Calculated properties

| compound | space group | case | theory | remark | result | lab value |
|---|---|---|---|---|---|---|
| ordered YTa$_{0.5}$Nb$_{0.5}$N$_{2}$O | Pm | - | LDA | - | orientationally averaged effective hole mass (harmonic average) 0.913 m_e | - |
| NaAs$_{3}$O$_{4}$I$_{2}$ | Amm2 | under 2 GPa pressure | r2SCAN | - | orientationally averaged effective hole mass (harmonic average) 0.550 m_e | - |
| VTiTaO$_{6}$ | P4$_{2}$nm | - | r2SCAN | doubtful | orientationally averaged effective hole mass (harmonic average) 2.133 m_e | - |
| Ba$_{2}$GeO$_{4}$ | P2$_{1}$/c | using the Sr$_{2}$GeO$_{4}$ cell parameters | r2SCAN | doubtful | orientationally averaged effective hole mass (harmonic average) 1.937 m_e | - |
| Ge3STe2 | Cm | - | HSE06 | doubtful | orientationally averaged effective hole mass (harmonic average) 0.226 m_e | - |
| C$_{4}$H$_{6}$N$_{4}$O$_{3}$S$_{2}$ | P-1 | under 4 GPa pressure | r²SCAN+D3(BJ) | doubtful | orientationally averaged effective hole mass (harmonic average) 4.346 m_e | - |
| MgSiAsP | P1 | P1 order with 58% unlike pairs | MGGAC | - | orientationally averaged effective hole mass (harmonic average) 0.403 m_e | - |
| chalcopyrite CuGaTe$_{2}$ | I-42d | +0.5% uniaxial strain parallel to [110] | GLLB-SC | - | orientationally averaged effective hole mass (harmonic average) 0.160 m_e | CuGaTe2 (I-42d): hole mass = 0.65 m_e (powder, doped, 300 K, density-of-states mass from measured Seebeck and Hall data) |
| ordered MgIn$_{1.5}$Ga$_{0.5}$O$_{4}$ | R-3m | - | r2SCAN | - | orientationally averaged effective hole mass (harmonic average) 1.360 m_e | - |
| scheelite-type CaMoO4 | I41/a | - | WC | doubtful | orientationally averaged effective hole mass (harmonic average) 2.067 m_e | - |
| C$_{4}$H$_{10}$N$_{2}$O$_{4}$ | P2$_{1}$2$_{1}$2$_{1}$ | biaxial ε$_{∥}$ = -1.5%, (001) plane | r²SCAN+D3(BJ)-ATM | - | orientationally averaged effective hole mass (harmonic average) 4.235 m_e; energy difference ΔE with respect to the unstrained lattice 0.476 meV atom⁻¹; average of the two in-plane principal stresses (tension taken as positive) -0.641 GPa | - |
| ScOCl | Pmmn | - | PBEsol | doubtful | orientationally averaged effective hole mass (harmonic average) 0.887 m_e | - |